Calculated properties

1. Pr2MgSi2 (P4/mbm): r2SCAN (remark: 4f moments left out) net moment 0.00 μB per atom
2. LuAg₁₆Al₈B₇S₃₂ (I4̄, no. 82): B3LYP volume 20.2 Å³ per atom
3. SbAsO₄ (P2₁/m, no. 11): HSE06 computed band gap 4.71 eV
4. Mn2Al13 (P-1): r2SCAN energy of formation -0.06 eV per atom
5. LaCCl (C2/m, no. 12): r2SCAN computed band gap 0.00 eV
6. orthorhombic Ba₂SiO₄: DD-r²SCANH with spin-orbit coupling excess of the least direct gap over the band gap by DD-r2SCANH 0.00 eV
7. AcMg₉Ag₂ (I4₁/amd, no. 141): r2SCAN bulk modulus 46 GPa
8. CuGePSe (R3m, no. 160): r2SCAN computed band gap 0.00 eV
9. BN (F-43m): HSE06 computed band gap 5.79 eV [measured: band gap = 6.17 eV (zincblende)]
10. V₄Mo₂O₁₃ (P1, no. 1): r²SCAN+U volume 12.4 Å³ per atom
11. cubic pyrochlore Y₂Ge₂O₇: PBE0 volume 11.0 Å³ per atom [measured: Y2Ge2O7 (P43212): volume = 13.01 Å³/atom (295 K, diffraction)]
12. wurtzite GaN, neutral V_N, N-rich growth conditions: r2SCAN defect formation energy 4.03 eV